compound, space group, case, theory, remark, result, measured
cobalt aluminide (CoAl), No. 194, -, PBEsol, -, density of states within about 0.2 eV of the Fermi level 0.841 states/eV per atom; mean Fermi velocity 3.344 10⁵ m/s; spin polarisation near the Fermi level -42.41 %; largest spin moment on one atom 0.733 μB, -
Y₃TlZnP₄, No. 215, -, SevenNet-0 (machine-learned potential), -, bulk modulus 43 GPa, -
In₃GaSb₄, No. 215, -, PBE, doubtful, shear modulus (Hill average) 14.84 GPa; Young's modulus (Hill average) 39.42 GPa; elastic constant C11 53.47 GPa; elastic constant C12 30.78 GPa; elastic constant C44 17.75 GPa; Poisson's ratio (Hill average) 0.329, -
HfZr₂SiO₈, No. 47, -, PBEsol, -, formation energy -3.19 eV/atom, -
LiAg₂Ge, No. 225, -, PBE, without LO-TO splitting, highest zone-center phonon frequency 298 cm-1, -
Al₃P₂As, No. 119, -, PBE, -, hole mass (harmonic mean over directions) 0.307 m_e; shear modulus (Hill average) 44.54 GPa; Young's modulus (Hill average) 112.1 GPa; elastic constant C11 145.5 GPa; elastic constant C12 30.10 GPa, -
rutile VO2, P42/mnm, spins ferromagnetic, PBE, -, net magnetic moment 0.33 μB/atom, -
zirconia (ZrO₂), No. 137, -, SevenNet-0 (machine-learned potential), -, bulk modulus 152 GPa, "ZrO2 (P21/c): bulk modulus = 159 GPa (powder, 298 K, synchrotron X-ray diffraction under hydrostatic pressure)"
In₃AlN₄, No. 160, "(0001) biaxial strain, ε = +0.8%", PBE, doubtful: the gap is so narrow that the bands may be crossed or inverted, theoretical band gap 0.03 eV, -
Pd₃Au₃Sn₂, No. 25, external pressure of 12 GPa, SCAN, -, density of states within about 0.2 eV of the Fermi level 0.342 states/eV per atom, -
Li₂BiSbO₄, No. 51, -, PBE, -, mean electron effective mass 0.29 m_e, -
V₆GeSi, No. 200, +2.4% [001] uniaxial strain, PBE, -, volume 13.3 Å³/atom, -
AuZn₂, No. 139, "under uniaxial strain of +2.25% in the [110] direction, other dimensions fixed", PET-MAD-S 1.6 (machine-learned potential), without LO-TO splitting, highest zone-center phonon frequency 166 cm-1, -
Sb2Se2Te, -, "sheet, +1.5% biaxial strain in its plane", SevenNet-0 (machine-learned potential), -, "energy relative to the unstrained cell 2.234 meV/atom; mean in-plane stress, positive in tension 0.766 N/m", -
KMgP, No. 129, -, HSE06@PBE, -, theoretical smallest direct gap 2.632 eV, -
wurtzite cadmium sulfide, No. 186, "+2% biaxial strain in (0001), no Poisson relaxation", PBEsol, doubtful, mean electronic relative permittivity 6.362; long-wavelength refractive index (mean over directions) 2.522, "unstrained CdS (P63mc): electronic permittivity = 5.27 (298 K); unstrained CdS (greenockite, P63mc): refractive index = 2.506 (at 589 nm)"
YScGa4N6, Cm, "+2.4% biaxial strain in the (001) plane, other dimensions held", PBE, -, "hole mass (harmonic mean over directions) 2.228 m_e; energy relative to the unstrained cell 15.35 meV/atom; mean in-plane stress, positive in tension 7.931 GPa", -
Mn₂Cr₃FeO₈, No. 166, -, PBE+U, -, net magnetic moment 0.29 μB/atom, "MnFe0.5Cr1.5O4 (alloy, spinel, Fd-3m): saturation moment per atom = 0.114 μB"
RhPd, No. 166, "(0001) biaxial strain, ε = +2.25%", PET-MAD-S 1.6 (machine-learned potential), -, volume 14.7 Å³/atom, -
TaGeSi, No. 43, -, MACE-MPA-0 (machine-learned potential), -, volume 15.3 Å³/atom, -
hexagonal perovskite rubidium nickel chloride, -, +2% [0001] uniaxial strain, PBE, -, net magnetic moment 0.40 μB/atom, -
InGa3O6, R3, -0.75% uniaxial strain along [0001], PBEsol, -, volume 10.4 Å³/atom, -
GeY₂Te₄, No. 119, -, PET-OMat-S (machine-learned potential), -, volume 32.8 Å³/atom, -
ZrSn₃S₈, No. 166, -3% [0001] uniaxial strain, PBE, -, mean electron effective mass 0.30 m_e, -